When monoclinic Zn3Cd2MgTe6 (space group Cm, #8) is calculated with HSE06 hybrid DFT, the calculated widest gap near the Fermi level is 1.865 eV and the calculated gap between filled and empty levels is 1.865 eV. We ran DFT (PBEsol) on a Sb_Cd center (site 2 of 2) in tetragonal ordered Mg0.375Cd0.375Zn0.25Se (space group P-4, #81) (site fraction 1/6) (remark: doubtful) and found that its calculated widest gap near the Fermi level is 0.437 eV. When an I_S center in ε-In2S3 (site fraction 1/18) is calculated with HSE06 hybrid DFT, the calculated widest gap near the Fermi level is 1.061 eV and the calculated gap between filled and empty levels is 0.000 eV. In the lab, undoped In2S3 (β, I41/amd) shows a band gap of 2.0 eV (direct). When a neutral Mg_Cd center (site 1 of 2) in orthorhombic ordered Mg0.375Cd0.375Zn0.25O (space group Amm2, #38) (periodic cell with 32 atoms) is calculated with DFT (PBEsol), the calculated widest gap near the Fermi level is 0.476 eV and the calculated gap between filled and empty levels is 0.476 eV. We ran HSE06 hybrid DFT on Au substituting for Zn (site 1 of 2) in Zn2SiO4 (space group R-3) (1 in 12) and found that its calculated widest gap near the Fermi level is 1.988 eV, its calculated gap between filled and empty levels is 1.825 eV, its net spin moment of the cell is 1 μB and its largest spin moment on one atom is 0.436 μB. When undoped Zn2SiO4 (willemite, R-3) is measured, the band gap is 5.4 eV. When a S_Cl center (12-fold site) in hexagonal SrBa2Cl6 (space group P-62m, #189) (dopant: S, 5.56%) is calculated with HSE06 hybrid DFT, the calculated widest gap near the Fermi level is 2.666 eV, the calculated gap between filled and empty levels is 1.873 eV, the net spin moment of the cell is 1 μB and the largest spin moment on one atom is 0.783 μB. When a Sb_Te center (site 1 of 5) in monoclinic ordered Mg0.4Cd0.4Zn0.2Te (space group Cm, #8) (site fraction 1/15) is calculated with DFT (PBEsol) (remark: doubtful: the moment doesn't fit the electron count, so bands are partly filled on this k-mesh), the calculated widest gap near the Fermi level is 0.817 eV and the calculated gap between filled and empty levels is 0.000 eV. When Cd2GeAs4 (space group Pnma) is calculated with M05-2X, the calculated widest gap near the Fermi level is 2.870 eV and the calculated gap between filled and empty levels is 2.870 eV. When an As_O center in 3R-CuScO2 (dopant: As, 12.5%) is calculated with HSE06 hybrid DFT (remark: doubtful: the run may have ended in a false, metastable or unconverged electronic or spin state), the calculated widest gap near the Fermi level is 1.593 eV and the calculated gap between filled and empty levels is 0.000 eV. When undoped CuScO2 (3-layer polytype, R-3m) is measured, the optical gap is 3.88 eV (powder, UV-vis absorption spectra). We ran r2SCAN meta-GGA on P substituting for N (next to 1 Ge and 2 Si) in GeSiN2O (space group Pmm2) (1 in 16) (remark: doubtful: the cell isn't fully relaxed) and found that its calculated widest gap near the Fermi level is 3.717 eV and its calculated gap between filled and empty levels is 3.717 eV. When a Si_Ga center in monoclinic GaCrF4 (space group C2/c, #15) (site fraction 1/6) is calculated with HSE06 hybrid DFT (remark: doubtful), the calculated widest gap near the Fermi level is 1.552 eV. We ran r2SCAN+D3(BJ) on triclinic ZrNa2Ge2SO6 (space group P1, #1) (near configuration) and found that its calculated widest gap near the Fermi level is 3.861 eV and its calculated gap between filled and empty levels is 3.861 eV. We ran r2SCAN+rVV10 on tetragonal InCd2AgS4 (space group I-42m, #121) and found that its calculated widest gap near the Fermi level is 1.083 eV and its calculated gap between filled and empty levels is 1.083 eV. We ran r2SCAN0 on Mo substituting for Ca in orthorhombic CaZrO3 (space group Pnma) (1 in 8) (remark: doubtful) and found that its calculated widest gap near the Fermi level is 3.512 eV. When tetragonal BeMgSe2 (space group I-42d, #122) is calculated with r2SCAN meta-GGA, the calculated widest gap near the Fermi level is 3.260 eV and the calculated gap between filled and empty levels is 3.260 eV. We ran HSE06 hybrid DFT on Si substituting for N in La5NO2S4 (space group P-1) (1 in 4) and found that its calculated widest gap near the Fermi level is 0.899 eV, its calculated gap between filled and empty levels is 0.818 eV, its net spin moment of the cell is 1 μB and its largest spin moment on one atom is 0.395 μB. We ran DD-RSH-CAM on a neutral Sn vacancy (site 2 of 2) in Zr2Sn3S10 (space group P-3m1) (45-atom cell) and found that its calculated widest gap near the Fermi level is 0.901 eV and its calculated gap between filled and empty levels is 0.901 eV. We ran r2SCANh on a Ge_B center in rhombohedral Zn2RbBO3Cl2 (space group R32, #155) (site fraction 1/4) (remark: doubtful) and found that its calculated widest gap near the Fermi level is 2.241 eV. Measurements on undoped Zn2RbBO3Cl2 (R32) find an optical gap of 6.26 eV (UV absorption). We ran PBE0-1/3 on triclinic ordered In0.75Ga0.25As0.75Sb0.25 (space group P1, #1) (remark: doubtful) and found that its calculated widest gap near the Fermi level is 1.004 eV and its calculated gap between filled and empty levels is 1.004 eV. When triclinic Zn2Hg3Mg2SbTe6 (space group P1, #1) (middle pair) is calculated with HSE06 hybrid DFT (remark: doubtful: the cells may differ in a second way, such as a distortion that only some of them made, so their differences needn't come from the stated change), the calculated widest gap near the Fermi level is 0.826 eV. We ran MS-PBEl on a S_O center (site 2 of 3) in alpha-ZrBaP2O8 (space group C2/m, #12) (site fraction 1/32) and found that its calculated widest gap near the Fermi level is 4.237 eV and its calculated gap between filled and empty levels is 4.237 eV. We ran HSE06 hybrid DFT on monoclinic Nb2AlScO8 (space group Cm, #8) and found that its calculated widest gap near the Fermi level is 4.954 eV and its calculated gap between filled and empty levels is 4.954 eV. We ran RS-DDH on a Sn_Ta center in fergusonite TaGdO4 (space group C2/c, #15) (site fraction 1/4) and found that its calculated widest gap near the Fermi level is 4.772 eV, its calculated gap between filled and empty levels is 0.544 eV, its net spin moment of the cell is 27 μB and its largest spin moment on one atom is 6.935 μB. When a Cr_Ca center in alpha-CaF2 (site fraction 1/8) is calculated with HSE06 hybrid DFT, the calculated widest gap near the Fermi level is 4.365 eV, the calculated gap between filled and empty levels is 4.365 eV, the net spin moment of the cell is 4 μB and the largest spin moment on one atom is 3.459 μB. Experimentally, undoped CaF2 (Fm-3m) has a band gap of 12.0 eV.